First-principles data

Crystal & Space group & experiment & Theory & Result \\
\hline
GdSbBr₆ & C2 & - & HSE & calculated smallest valence-to-conduction band separation at the same k-point 3.84 eV \\
CaIn₂O₄ & Pnma & band gap = 3.88 eV (orthorhombic, powder, diffuse reflectance) & HSE & calculated smallest valence-to-conduction band separation at the same k-point 3.53 eV \\
Ca2Cd3Se5 & I-4m2 & - & HSE & calculated smallest valence-to-conduction band separation at the same k-point 2.31 eV; calculated band gap with SOC 2.18 eV \\
CsSCN & Pnma & - & HSE & calculated smallest valence-to-conduction band separation at the same k-point 5.52 eV; calculated band gap with SOC 5.51 eV \\